Zr2CuZn6 in P6/mmm / SG4 / formation energy -0.17 eV per atom
VAu7 in Fm-3m, No. 225 / DFT-LDA / density of states within about 0.2 eV of the Fermi level 0.730 states/eV per atom / spin polarisation near the Fermi level 44.08 % / largest spin moment on one atom 2.410 μB
Mg2Pd3In in R-3m, No. 166 / HSEsol / theoretical band gap 0.00 eV
LaYGaAl in F-43m, No. 216 / HSE06 hybrid DFT / formation energy -0.55 eV per atom
Y2SeSTe in Imm2, No. 44 / DFT-LDA / theoretical band gap 1.52 eV
Sc2SbSe in P-6m2 / GGA-PBEsol / phonon-limited resistivity at 300 K 28.5 μΩ cm
CdI2-type silicon(IV) sulfide / DFT-LDA / formation energy -0.75 eV per atom; vs observed: SiS2 (Ibam): formation enthalpy -250 kJ/mol (298 K, thermochemical tables)
GaBiO4 in Cmmm, No. 65 / GGA-PBEsol / shear modulus (Hill average) 72.65 GPa / Young's modulus (Hill average) 190.5 GPa / Poisson's ratio (Hill average) 0.311 / longitudinal speed of sound in a polycrystal 5.758 km/s / transverse speed of sound in a polycrystal 3.016 km/s / elastic Debye temperature 440.2 K
Mg6ZnO7 in R-3m, No. 166, at a pressure of 2 GPa / r2SCAN meta-GGA / mean lattice thermal conductivity at 300 K 19.46 W/(m K) / lattice thermal conductivity across the c axis at 300 K 23.24 W/(m K) / lattice thermal conductivity along the c axis at 300 K 11.92 W/(m K) / mean lattice thermal conductivity at 300 K with a single isotope of each element 20.83 W/(m K)
LaInTe in P4/nmm, No. 129 / HSE06 hybrid DFT / theoretical band gap 0.00 eV
WTaGeSi3 in Amm2, No. 38 / PET-MAD-S 1.6 (machine-learned potential) / formation energy -0.22 eV per atom
Mg5STe4 in Imm2, No. 44 / PET-OMAD-S (machine-learned potential) / formation energy -0.93 eV per atom
In2AlP2As in Cm, No. 8, at a pressure of 1.5 GPa / r2SCAN meta-GGA / volume 24.2 Å³ per atom
YPt2Ag3 in Imm2, No. 44 / HSE06 hybrid DFT / theoretical band gap 0.00 eV
CaMg2BiAs in P3m1, No. 156 / PET-OMAD-S (machine-learned potential) (remark: without LO-TO splitting) / highest zone-center phonon 252 cm⁻¹
Ga2AlN3 in C2221, No. 20 / PET-OMat-S (machine-learned potential) / volume 11.4 Å³ per atom
MgCd2Cl6 in C2/m, No. 12 / PBEsol+D3(BJ) / electron effective mass 0.78 electron masses
PdAg8 in I4/mmm, No. 139 / r2SCAN meta-GGA / volume 17.0 Å³ per atom
CoGe2N2S2 in C2/m, No. 12, at a pressure of 2 GPa / DFT-LDA / density of states within about 0.2 eV of the Fermi level 0.365 states/eV per atom
MgCdZn2S4 in P-42m, -2% biaxial strain in the (001) plane / HSE06 hybrid DFT / theoretical smallest direct gap 3.148 eV / energy relative to the unstrained cell 4.074 meV/atom / mean in-plane stress, positive in tension -1.517 GPa
Mg3HgSe4 in P-43m, No. 215, (111) biaxial strain, ε = +1.6% / GGA-PBEsol (remark: without LO-TO splitting) / highest zone-center phonon 289 cm⁻¹
TiW3N4 in P-6m2, No. 187 / DFT-LDA / volume 9.7 Å³ per atom
AgPbSeF in P4/nmm, No. 129, (001) biaxial strain, ε = -1.5% / N12 / static dielectric constant 67.2
η-AuSn4 in Ccce, No. 68, +3% uniaxial deformation along [100], cell otherwise fixed / r2SCAN meta-GGA (remark: doubtful) / energy relative to the unstrained cell 6.472 meV/atom